crystal, symmetry, case, method, remark, result, expt.
MgZnO2, P3m1, -, DFT-PBEsol, -, ΔE (vs. Pc phase) 1.32 meV/atom, -
ZnSrCs2Br6, I4/m, -, PBE+D3(BJ), -, computed smallest direct gap 2.802 eV, -
GaY2N3, P-3m1, at 10 gigapascals, DFT-PBEsol, -, G_VRH 93.72 GPa; VRH-averaged elastic modulus E 246.4 GPa; stiffness matrix element C11 363.7 GPa; stiffness matrix element C12 169.9 GPa; stiffness matrix element C13 137.8 GPa, -
AuBS2, I-42d, -, DFT-PBE, -, me* 0.21 m0, -
Ti2LaKO6, P4/mmm, -, AM05, doubtful, me* 0.60 m0, -
kyawthuite (BiSbO4), -, +2% biaxial strain parallel to (001), DFT-PBEsol, -, a-axis lattice constant 12.24 Å; lattice constant b 5.035 Å; cell parameter along the c axis 5.405 Å; crystal density 8.223 g/cc; average distance from each atom to its closest neighbor 2.030 Å; min. Bi–1NN distance 2.180 Å, "BiSbO4 (C2/c): b = 4.889 Å (powder XRD, on the paper's own axes)"
ZnMgGe2O6, R3, at 6 gigapascals, PET-OMAD-S (machine-learned potential), -, mean atomic volume 9.5 Å³ per atom, -
PdNi3Si4, Pm, -1% uniaxial strain along [001], DFT-PBEsol, -, first-shell Si bond distance (max.) 2.763 Å; average transverse strain 0.331 %, -
Sn2Cu3Ni3, Pmm2, +1% biaxial strain parallel to (001), MACE-MPA-0 (machine-learned potential), -, mean atomic volume 13.7 Å³ per atom, -
CeSrO3, P3m1, -1.5% biaxial strain parallel to (0001), PBE+U, -, strain energy 5.320 meV/atom; half-trace of the in-plane stress tensor (compression negative) -3.700 GPa, -
ZrHf3Si4, Pm, -, PET-OMAD-S (machine-learned potential), -, G_VRH 86.82 GPa; VRH-averaged elastic modulus E 216.5 GPa; νH 0.246; longitudinal wave velocity of the polycrystalline aggregate 5.326 km s⁻¹; shear sound speed (polycrystalline) 3.089 km s⁻¹; elastic Debye temperature θD 398.0 K, -
Be3CdO4, I-42m, on the lattice of Be3ZnO4, r²SCAN+rVV10, -, stiffness matrix element C33 305.0 GPa; stiffness matrix element C44 95.00 GPa; νH 0.361; longitudinal wave velocity of the polycrystalline aggregate 8.412 km s⁻¹; shear sound speed (polycrystalline) 3.923 km s⁻¹; elastic Debye temperature θD 660.9 K, -
Sn3Cu2AuNi6, Immm, +2% biaxial strain parallel to (100), DFT-PBEsol, -, a-axis lattice constant 3.937 Å; lattice constant b 6.706 Å; cell parameter along the c axis 12.33 Å; crystal density 10.54 g/cc; average distance from each atom to its closest neighbor 2.559 Å; min. Cu–1NN distance 2.556 Å, -
AgLiSe, P4/nmm, +2% biaxial strain parallel to (001), PBE+D3(BJ), -, computed band gap 0.40 eV, -
GaInSSe, P3m1, +3.6% biaxial strain parallel to (0001), r²SCAN+D4, -, computed smallest direct gap 0.449 eV, -
SnGeO4, F-43m, -, LAK, -, me* 0.33 m0, -
BiKTe2, R-3m, -, DFT-PBE, -, stiffness matrix element C33 37.77 GPa; stiffness matrix element C44 15.61 GPa; νH 0.258; longitudinal wave velocity of the polycrystalline aggregate 2.823 km s⁻¹; shear sound speed (polycrystalline) 1.611 km s⁻¹; elastic Debye temperature θD 158.5 K, -
CoPtGeSi, P2_1, -, DFT-PBE, -, mean atomic volume 13.8 Å³ per atom, -
HgPbS2, P-4m2, -, DFT-PBEsol, -, crystal density 6.556 g/cc; average distance from each atom to its closest neighbor 2.631 Å; a-axis lattice constant 4.365 Å; cell parameter along the c axis 6.274 Å; mean distance d_avg of the 4 nearest atoms from the Pb site 2.818 Å, -
InGa5Te6, -, sheet, PBEsol+D3(BJ), -, directional harmonic mean hole mass ⟨1/mh*⟩⁻¹ 0.362 m0, -
Co3Al5, Im-3m, -, MACE-MPA-0 (machine-learned potential), -, longitudinal wave velocity of the polycrystalline aggregate 6.896 km s⁻¹; shear sound speed (polycrystalline) 3.633 km s⁻¹; elastic Debye temperature θD 522.5 K, -
Sr2MnO3Cl, P4/nmm, spins alternating (100) planes, rSCAN, -, magnetic moment per atom 0.00 μ_B/atom, -
BaSrCaMgSn2O8, P3m1, -, RPBE, doubtful: it includes the strain energy of another functional's geometry, enthalpy of formation -2.03 eV atom⁻¹, -
Hf2CaBaO6, P4/mmm, -, DFT-PBEsol, -, crystal density 7.552 g/cc; average distance from each atom to its closest neighbor 2.209 Å; a-axis lattice constant 4.108 Å; cell parameter along the c axis 8.213 Å; mean distance d_avg of the 6 nearest atoms from the Hf site 2.054 Å, -
Zr2NbN3, Immm, +2.4% biaxial strain in the (001) plane, rev-vdW-DF2, -, computed band gap 0.00 eV, -
PtTiS4, P2/m, -, PBE+D3(BJ), -, enthalpy of formation -0.85 eV atom⁻¹, -
tetragonal ZrO2, -, under uniaxial strain of +3% in the [110] direction, rigid-ion Morse (force field), doubtful, strain energy 18.89 meV/atom; longitudinal stress in uniaxial tension (+) or compression (−) 18.12 GPa, -
MoW3S2Se6, P3m1, -, HSE06@PBE, -, computed band gap 1.07 eV, -
L12 Rh3Nb, -, -, DFT-PBE, -, stiffness matrix element C44 180.7 GPa, -
IrTe2, Pnnm, -, DFT-PBE, -, enthalpy of formation -0.16 eV atom⁻¹, -
Ga4TeSe2S, P3m1, -, DFT (LDA), without LO-TO splitting, ω_max(Γ) 317 1/cm, -
GaScN2, R-3m, -, DFT-PBE, -, mean atomic volume 10.6 Å³ per atom, -